DFT results

Calculations on Au(AsF6)F2 [P-1, triclinic] with r2SCAN+D4 yield an E_form of -1.77 eV per atom. With r2SCAN+rVV10, we obtain for PbHgO2 [R-3m, rhombohedral] an E_form of -0.76 eV per atom. With r2SCAN meta-GGA, we obtain for U2O2Cl5 [Cmcm] an E_form of -2.59 eV per atom. In the lab, U2O2Cl5 (phase not stated) shows a formation enthalpy of -2197.4 kJ/mol (single crystal, 298 K). With r2SCANh, we obtain for ZnHfTeO6 [P312, trigonal] an E_form of -2.11 eV per atom. With r2SCAN+rVV10, we obtain for CdSe2O5 [C2/c, monoclinic] an E_form of -1.02 eV per atom. Experimentally, CdSe2O5 (phase not stated) has a formation enthalpy of -1.0727 eV/atom (298 K). With DFT (PBE), we obtain for Ti3NiB2 [Pmmm, orthorhombic] an E_form of -0.65 eV per atom. Calculations on Li3CrO4Cl [P4/nmm, tetragonal] with r2SCAN meta-GGA yield an E_form of -2.11 eV per atom. Calculations on La2BCO2 [I4mm, tetragonal] with r2SCAN meta-GGA yield an E_form of -1.69 eV per atom. Calculations on Cd2Mn3Te5 [Cm, monoclinic] with r2SCAN+rVV10 yield an E_form of -0.46 eV per atom. Calculations on Na4TlBr5 [Immm, orthorhombic] with r2SCAN+rVV10 yield an E_form of -1.60 eV per atom. Calculations on Ti2NbMo2Sb4 [C2/m, monoclinic] with r2SCAN meta-GGA yield an E_form of -0.29 eV per atom. With r2SCAN meta-GGA, we obtain for TcI2Cl2 [P2/c] an E_form of -0.60 eV per atom. Calculations on Cs2KCdCl5 [Pmc21, orthorhombic] with r2SCAN+rVV10 yield an E_form of -2.03 eV per atom. With r2SCAN+D3, we obtain for BiSbTe3 [R3m] an E_form of -0.20 eV per atom. With r2SCAN meta-GGA, we obtain for Ti6PbBi3 [R3m] an E_form of -0.19 eV per atom. Calculations on Co10AsO16 [P2/m, monoclinic] with r2SCAN+U yield an E_form of -1.25 eV per atom. Calculations on MgSi4B2 [Cmcm, orthorhombic] with DFT (PBE) yield an E_form of 0.07 eV per atom. Calculations on NaV2O4 [Pmmn, orthorhombic] with r2SCAN+U yield an E_form of -2.40 eV per atom. Calculations on CsMnSiO4 [R-3m] with r2SCAN+U yield an E_form of -2.36 eV per atom. With HSE06 hybrid DFT, we obtain for Li3Y3ZrO8 [C222] an E_form of -3.15 eV per atom. With r2SCAN+rVV10, we obtain for KAuS [Cmcm] an E_form of -0.84 eV per atom. With HSE06+D3, we obtain for CuSbS2 [Pnma, orthorhombic] an E_form of -0.33 eV per atom. In the lab, it shows a formation enthalpy of -126.9 kJ/mol, or -0.3288 eV/atom (powder, 298 K, EMF with a Cu+ solid electrolyte). With DFT (PBEsol), we obtain for beta-pyrochlore CsW2O6 an E_form of -2.23 eV per atom. Calculations on KNaSO4 [Cc, monoclinic] with r2SCAN meta-GGA yield an E_form of -1.98 eV per atom.